Computed values

BaSi [#63], pressure: 0.5 GPa by PBEsol (remark: doubtful) → mean magnitude of the group velocity on the Fermi surface 3.016 10⁵ m/s
Cu2O [#224], uniaxial strain ε = +1.5% along [110] by PBEsol → V/N 12.8 Å^3/atom [expt.: unstrained Cu2O (Pn-3m): volume = 12.97 Å³/atom (diffraction)]
wurtzite AlP [#186], constrained to the GaP lattice by PBE (remark: without LO-TO splitting) → ω_max(Γ) 426 1/cm
AlBi3O6 [#146] by mBJ → conduction-band effective mass 1.93 m₀
ZrNb3Si4 [Pm] by RPBE → E_form -0.63 eV atom⁻¹
Ba2SrTi3O9 [P4mm], +0.5% biaxial strain in the (100) plane by PBE → V/N 13.2 Å^3/atom
Ti3ScN4 [#221] by PBE → near-Fermi-level density of states (DOS, window half-width ≈ 0.2 eV) 0.388 states/eV per atom
CdF2 [P42/mnm], +2.4% biaxial strain in the (001) plane, other dimensions held by PBE0@PBE → calculated minimum vertical band gap 5.702 eV [expt.: unstrained CdF2 (Fm-3m): smallest direct gap = 8.7 eV]
GeSi2O6 [#21] by MACE-MPA-0+D3(BJ) (machine-learned potential) → V/N 14.6 Å^3/atom
L12 InLa3 [#221], +2% equibiaxial strain in (110) by PBE → density 6.574 g/cm³, mean nearest-neighbour (NN) spacing 3.540 Å, distance from lanthanum to the closest atom in its first coordination shell 3.540 Å, distance from La to its farthest first-shell neighbor 3.662 Å, out-of-plane strain normal to (110) -1.409 %
Li2SbOF5 [#144], +0.8% equibiaxial strain in (0001) by PBE → V/N 11.7 Å^3/atom
AlNaH4 [#88] by PBEsol → calculated band gap 4.34 eV